At the revPBE+D3(BJ) level, rhombohedral GaAl4As4Bi (R3m, #160) shows a density of electronic states g(E) within roughly 0.2 eV on either side of the Fermi level of 0.055 states/eV per atom.
At the PBEsol level, a nanosheet of TaSnS4 (-1.5% uniaxial strain in its plane, at right angles to a shortest lattice vector) shows a density of electronic states g(E) within roughly 0.2 eV on either side of the Fermi level of 0.421 states/eV per atom, a ΔE vs. the undeformed cell of 2.116 meV per atom and a uniaxial stress (tension positive) of -1.149 N/m.
According to PBEsol, rhombohedral InGaCuO4 (R3m, #160) (-1% uniaxial strain along [0001]) has a density of electronic states g(E) within roughly 0.2 eV on either side of the Fermi level of 0.277 states/eV per atom, a spin polarisation of the electronic states near the Fermi level of -87.55 %, a maximum local spin moment of 0.614 Bohr magnetons, a ΔE vs. the undeformed cell of 0.268 meV per atom and a uniaxial tensile stress (negative in compression) of -1.306 GPa.
According to r²SCAN+D3(BJ), Li3Al2 (R-3m) (+1.2% biaxial strain in the (11-20) plane) has a density of electronic states g(E) within roughly 0.2 eV on either side of the Fermi level of 0.184 states/eV per atom.
According to TPSS, MoPt (P-3m1) (on the lattice of MoRu) has a density of electronic states g(E) within roughly 0.2 eV on either side of the Fermi level of 1.089 states/eV per atom.
In the lab, FePd (P4/mmm) at ambient pressure shows an ordered moment of 3.01 μB (for Fe, extrapolated from room temperature to 0 K, by neutron diffraction). At the r²SCAN level, L10-ordered FePd (at 1.5 GPa) shows a density of electronic states g(E) within roughly 0.2 eV on either side of the Fermi level of 0.575 states/eV per atom, an average Fermi velocity of 5.610 10⁵ m/s, a spin polarisation of the electronic states near the Fermi level of -56.26 % and a maximum local spin moment of 3.155 Bohr magnetons.
According to r²SCAN, trigonal RuNi2Si6 (P-3m1, #164) has a density of electronic states g(E) within roughly 0.2 eV on either side of the Fermi level of 0.239 states/eV per atom.
According to GFN1-xTB (tight binding), Ge3SiC2 (P3m1) (at 4 GPa) has a density of electronic states g(E) within roughly 0.2 eV on either side of the Fermi level of 0.511 states/eV per atom.
At the LDA level, tetragonal Mo2RuCu (P4mm, #99) shows a density of electronic states g(E) within roughly 0.2 eV on either side of the Fermi level of 1.018 states/eV per atom and an average Fermi velocity of 2.594 10⁵ m/s.
At the revTPSS level, rhombohedral PdNi (R-3m, #166) (+0.75% biaxial strain in the (0001) plane) shows a density of electronic states g(E) within roughly 0.2 eV on either side of the Fermi level of 1.287 states/eV per atom, an average Fermi velocity of 3.153 10⁵ m/s, a spin polarisation of the electronic states near the Fermi level of -73.66 % and a maximum local spin moment of 0.813 Bohr magnetons.
According to RPBE, trigonal MgMn2SbBi (P3m1, #156) has a density of electronic states g(E) within roughly 0.2 eV on either side of the Fermi level of 0.943 states/eV per atom, a spin polarisation of the electronic states near the Fermi level of 5.27 % and a maximum local spin moment of 1.661 Bohr magnetons.
At the PW91 level, rhombohedral TiMoNi3Al3 (R3m, #160) shows a density of electronic states g(E) within roughly 0.2 eV on either side of the Fermi level of 0.511 states/eV per atom.